[SevenNet-0 (machine-learned potential)] MgCdZn3Te5 [R3m]: volume = 31.8 Å^3/atom
[r²SCAN] rhombohedral InGaAl2N4 [R-3m], ε_biax = +1% in the (0001) plane: volume = 9.8 Å^3/atom
[vdW-DF3-opt1] tetragonal LiBiTi2O6 [P4mm]: volume = 12.4 Å^3/atom
[HSE06] rhombohedral In2Al3As3Sb2 [R3m]: volume = 27.5 Å^3/atom
[r²SCAN] LiScTe2 [P-3m1]: volume = 26.0 Å^3/atom
[HISS] L12 Ni3Sn [Pm-3m], +0.8% axial strain in the [001] direction: volume = 12.3 Å^3/atom [experiment: unstrained Ni3Sn (Pm-3m): volume 13.03 Å³/atom (diffraction)]
[r²SCAN] monoclinic InAl3AsPSb2 [Cm]: volume = 26.6 Å^3/atom
[r2SCAN+rVV10] rhombohedral BaBi2O4 [R-3m]: volume = 17.6 Å^3/atom
[HSE06] orthorhombic TiVTa2O8 [Imm2]: volume = 11.2 Å^3/atom
[HSE12s] tetragonal Ti3RhNi2 [P4/mmm]: volume = 13.8 Å^3/atom
[r2SCAN+SOC] rhombohedral AgScSe2 [R-3m]: volume = 26.4 Å^3/atom
[PET-OMAD-S (machine-learned potential)] CaF2 [Fm-3m]: volume = 13.3 Å^3/atom [experiment: volume 13.58 Å³/atom (diffraction)]